Simulation summary

compound	symmetry	case	functional	remark	result	expt.
ordered Ge₀.₅Si₀.₅O₂(1 0 0) surface	Pmn2₁	d_slab = 5.5 Å	PBE+D3(BJ)	-	ionization potential 7.89 eV	-
Ga₅Sb₂P₂As	Pm	-	GGA-PBE	doubtful: it includes the strain energy of another functional's geometry	energy of mixing from Ga5P4As and Ga5Sb4As in the R3m structure 48.27 meV/atom	-
Si₃GeSn₂	Imm2	-	GGA-PBE	-	volume 26.0 Å³ per atom	-
WSeS	P-6m2	-	PBE0	-	theoretical widest gap near the Fermi level 1.728 eV; theoretical gap between filled and empty levels 1.728 eV	WSeS (P3m1): optical gap = 1.9 eV (film, 1 layer, 0 K, photoluminescence)
PbSiC₂(11-20) surface	R3m	d_slab = 6.8 Å	GGA-PBE	-	theoretical band gap 0.18 eV	-
In₂Ga₂As₃Sb(0 1 0) surface	Cm	d_slab = 4.2 Å	GGA-PBEsol	-	electron affinity 3.70 eV	-
K2NaCl3	P-3m1	(11-20) surface, 4.3 Å film	HSE06@PBE	-	theoretical smallest direct gap 5.785 eV	-
TiVC2	R-3m	(11-20) surface, 9.0 Å film	GGA-PBE	-	surface energy 3.27 J/m²	-
Mg₂Y₄Ge₃Sb	Amm2	-	PET-MAD-S 1.6 (machine-learned potential)	-	shear modulus (Hill average) 45.76 GPa; Young's modulus (Hill average) 111.2 GPa; highest zone-centre vibration of the computed cell 255.3 cm⁻¹; energy of mixing from MgY2Ge2 and MgY2Sb2 in the P4/mbm structure 24.60 meV/atom	-
Si₄GeC₃	P-43m	-	LDA	-	energy of mixing from SiGe and SiC in the F-43m structure 397.6 meV/atom	-
In	Im-3m	(111) surface, 20.4 Å film	GGA-PBEsol	doubtful	surface energy 0.40 J/m²	In (I4/mmm): mean surface energy = 0.63 J/m² (generally measured just below melting point)
PbSnSeTe(11-20) surface	R3m	d_slab = 8.9 Å	GGA-PBEsol	-	theoretical smallest direct gap 0.882 eV	-
InGa₃Se₂S₂	Pm	-	SevenNet-0+D3(BJ) (machine-learned potential)	-	formation energy -0.62 eV per atom	-
platinum ditelluride(10-10) surface	P-3m1	d_slab = 7.0 Å	GGA-PBEsol	-	work function 4.84 eV	PtTe2 (1T, P-3m1): work function = 4.65 eV (single crystal, (001) face, ultraviolet photoelectron spectroscopy)
ordered Al₀.₇₅In₀.₂₅P	P-43m	neutral phosphorus self-interstitial (Pᵢ), 32-atom cell, chemical potentials of the pure elements	r²SCAN	doubtful: it includes the strain energy of another functional's geometry	formation energy 3.75 eV	-
zinc silicon nitride	R3m	neutral nitrogen vacancy (V_N) (next to 1 Si), supercell of 28 atoms	GGA-PBE	-	net spin moment of the cell 0.999 μB; largest spin moment on one atom 0.141 μB	-
Nb₃Mo₄(0 0 1) surface	C2/m	d_slab = 7.1 Å	GGA-PBE	-	work function 3.65 eV	-
zinc-blende boron phosphide	-	-	GW (G₀W₀@PBE)	-	theoretical band gap 1.97 eV	band gap = 2.2 eV (powder, optical spectroscopy)
Ni₂As	P-62m	-	GGA-PBEsol	-	volume 12.1 Å³ per atom	-
NiPt(11-20) surface	P-6m2	d_slab = 6.8 Å	GGA-PBE	-	work function 4.90 eV	-
FePtNi	P3m1	-	GGA-PBEsol	-	volume 12.6 Å³ per atom	-
rubidium hexaiodoplatinate	Fm-3m	chlorine dopant on an iodine site (Cl_I), on 1 of 24 sublattice sites	HSE	-	theoretical widest gap near the Fermi level 1.030 eV; theoretical gap between filled and empty levels 1.030 eV	undoped Rb2PtI6 (Fm-3m): band gap = 1.33 eV (powder)
TaMoSe₄	Pmmn	-	PBE+D3(BJ)	doubtful	density of states within about 0.4 eV of the Fermi level 0.481 states/eV per atom	-
ScAlPAs	Pmn2₁	neutral antisite arsenic on the aluminum sublattice (As_Al), 32-atom cell, chemical potentials of the pure elements	GGA-PBEsol	-	formation energy 1.30 eV	-